1. SrScAgTe3 (space group Cmcm): r2SCAN meta-GGA atomic volume 29 Å3/atom
2. Sr3NiO (space group Pm-3m): r²SCAN+rVV10 atomic volume 25 Å3/atom
3. Rb4ZnCdGeSn (space group Cm), Cm-type order, 50% pairs of dissimilar atoms: r2SCAN meta-GGA atomic volume 38 Å3/atom
4. Cd3Al2S5Se (space group R3): r2SCAN meta-GGA atomic volume 25 Å3/atom
5. Ti2Ni3 (space group Cmcm), +2% [100] uniaxial strain: SG4 atomic volume 13 Å3/atom
6. Cu2GeS2Te (space group Imm2): HSE06 hybrid DFT atomic volume 21 Å3/atom
7. B2 rhodium aluminide (space group Pm-3m), (001) plane strained biaxially by -0.75%: r2SCAN meta-GGA atomic volume 13 Å3/atom
8. Zr10Cu4InGa (space group Cmmm), at 5 GPa: DFT (PBEsol) atomic volume 18 Å3/atom
9. Ti3Cr2C2N3 (space group I4mm), at 4 GPa: r2SCAN meta-GGA (remark: doubtful) atomic volume 9 Å3/atom
10. In2B2Al3As7 (space group R3m): PET-OMat-S (machine-learned potential) atomic volume 22 Å3/atom
11. MnP-type MoAs (space group Pnma), +2% biaxial strain in the (001) plane: DFT (PBEsol) atomic volume 16 Å3/atom
12. In3Al2As2Sb3 (space group R3m): DFT (PBEsol) atomic volume 30 Å3/atom
13. Lu6CN2 (space group C2/m): DFT (PBEsol) atomic volume 19 Å3/atom
14. Al8As7Sb (space group I-42m): MACE-MPA-0 (machine-learned potential) atomic volume 24 Å3/atom
15. Hg2Cd6S7Se (space group P3m1), (11-20) plane strained biaxially by +2%: PET-OMAD-S (machine-learned potential) atomic volume 26 Å3/atom
16. BaAg2SiS3Se (space group Cmm2): HSE06 hybrid DFT atomic volume 24 Å3/atom
17. CdHg3S4 (space group R3m), +1.6% [1-100] uniaxial strain: r2SCAN meta-GGA atomic volume 26 Å3/atom
18. SrAuSn2Ge (space group I4mm): PET-OMAD-S (machine-learned potential) atomic volume 25 Å3/atom
19. Pd7PbSb2 (space group Fmmm): PET-OMat-S (machine-learned potential) atomic volume 19 Å3/atom
20. TaRu2Al5 (space group I4/mmm), at 6 GPa: vdW-DF3-opt1 atomic volume 14 Å3/atom
21. SiGe4C3 (space group I-42m), (100) plane strained biaxially by +3%: HSE06 hybrid DFT atomic volume 15 Å3/atom
22. Sr2RhCdN (space group P4/mmm): r2SCAN meta-GGA atomic volume 23 Å3/atom
23. C5H4N2O2 (space group P21/m): r²SCAN+D3(BJ) atomic volume 10 Å3/atom; vs experiment: volume 10.17 Å³/atom (293 K, diffraction)
24. Sr4Ag3Sn (space group Pmm2), (001) plane strained biaxially by +1%: r2SCAN meta-GGA atomic volume 33 Å3/atom